Simulation summary

crystal & space group & system & method & remark & volume [Å³/atom] & lab value \\
\hline
NbW3S2Se6 & #156 & +2.4% biaxial strain in the (0001) plane & r2SCAN+D3(BJ) & - & 21.0 & - \\
LuAg2GaO4 & #12 & - & SevenNet-0 (machine-learned potential) & - & 14.2 & - \\
GeSiCSn & Pmm2 & at 5 GPa & RPBE & - & 18.2 & - \\
wurtzite InSb & P63mc & +3.6% uniaxial strain along [11-20] & DFT-PBE & - & 37.1 & unstrained InSb (F-43m): volume 33.98 Å³/atom (diffraction) \\
PbTiO2S & Pmm2 & - & SevenNet-0 (machine-learned potential) & doubtful: it relaxed to a cell whose proportions differ from the given one's by over 8% & 17.0 & - \\
1T-HfSe2 & - & - & r2SCAN+D3(BJ) & - & 25.2 & - \\
PtSnO2 & #166 & - & DFT-PBEsol & - & 14.5 & - \\
Pd3Co5Si8 & #8 & - & DFT-PBE & - & 13.0 & - \\
Hg2PF & #160 & - & DFT-PBEsol & - & 23.1 & - \\
ordered In0.5Al0.5Sb & #115 & +1.6% uniaxial strain along [001] & PET-MAD-S 1.6+D3(BJ) (machine-learned potential) & - & 31.7 & - \\
BN & #42 & +2% uniaxial strain along [010] & rev-vdW-DF2 & - & 9.1 & unstrained BN (F-43m): volume 5.91 Å³/atom (diffraction) \\
Zr4Al3 & P6/mmm & +1.2% biaxial strain in the (0001) plane & CHGNet 0.3.0 (machine-learned potential) & - & 20.1 & - \\